r2SCAN meta-GGA predicts that Mg$_2$S$_3$SeZn$_2$ in No. 6 (uniaxial strain ε = -0.8% along [010]) (remark: without LO-TO splitting) has a top zone-centre optical mode of 356 cm-1.
r2SCAN meta-GGA predicts that BaZnO2 in P3121 (-3.6% uniaxial strain along [0001]) (remark: without LO-TO splitting) has a top zone-centre optical mode of 630 cm-1.
r2SCAN meta-GGA predicts that C$_2$NbSiTa$_2$ in No. 107 (remark: without LO-TO splitting) has a top zone-centre optical mode of 653 cm-1.
r2SCAN meta-GGA predicts that GaOPS$_3$ in No. 1 (uniaxial strain ε = +2.4% along [001]) (remark: without LO-TO splitting) has a top zone-centre optical mode of 981 cm-1.
HSE06 hybrid DFT predicts that AuNb$_3$ in No. 223 (+3% biaxial strain parallel to (111), zero out-of-plane strain) (remark: without LO-TO splitting) has a top zone-centre optical mode of 211 cm-1.
vdW-DF gives alpha-titanium in No. 194 (+2.4% equibiaxial strain in (10-10)) (remark: without LO-TO splitting) a top zone-centre optical mode of 147 cm-1.
HSE06 hybrid DFT gives Ir$_3$Ti in No. 221 (constrained to the TiNi$_3$ lattice) (remark: without LO-TO splitting) a top zone-centre optical mode of 359 cm-1.
GGA-PBEsol gives alpha-silicon nitride (+3% equibiaxial strain in (11-20)) (remark: without LO-TO splitting) a top zone-centre optical mode of 974 cm-1. In experiments on unstrained Si3N4 (P31c), the highest zone-centre phonon is 1034 cm⁻¹ (powder, Raman spectroscopy at room temperature).
rVV10 predicts that Pt$_2$S$_4$Se$_2$Sn in No. 156 (uniaxial strain ε = -1.5% along [1-100]) (remark: without LO-TO splitting) has a top zone-centre optical mode of 315 cm-1.
GGA-PBEsol predicts that CaLi$_2$Rb$_2$Se$_4$Zn in No. 21 ([010]–[001] shear strain: +2.25%) (remark: without LO-TO splitting) has a top zone-centre optical mode of 400 cm-1.
GGA-PBEsol gives HfN$_2$OZr in No. 107 (remark: without LO-TO splitting) a top zone-centre optical mode of 781 cm-1.
GGA-PBEsol gives wakefieldite (yttrium orthovanadate) (uniaxial strain ε = +1% along [001]) (remark: without LO-TO splitting) a top zone-centre optical mode of 898 cm-1. When unstrained YVO4 (I41/amd) is measured, the highest zone-centre phonon is 890 cm⁻¹ (spontaneous Raman).
GGA-PBEsol gives Al$_2$As$_3$In$_2$Sb in No. 115 (uniaxial strain ε = +1.5% along [001]) (remark: without LO-TO splitting) a top zone-centre optical mode of 347 cm-1.
r2SCAN meta-GGA predicts that ordered AlP$_{0.8}$As$_{0.2}$ in No. 44 (remark: without LO-TO splitting) has a top zone-centre optical mode of 453 cm-1.
HSE06+D3(BJ) predicts that H$_4$LiNS$_4$W in No. 82 (remark: without LO-TO splitting) has a top zone-centre optical mode of 3415 cm-1.
r2SCAN meta-GGA gives HfMoS$_8$Sn$_2$ in No. 12 (under 0.5 GPa) (remark: without LO-TO splitting) a top zone-centre optical mode of 342 cm-1.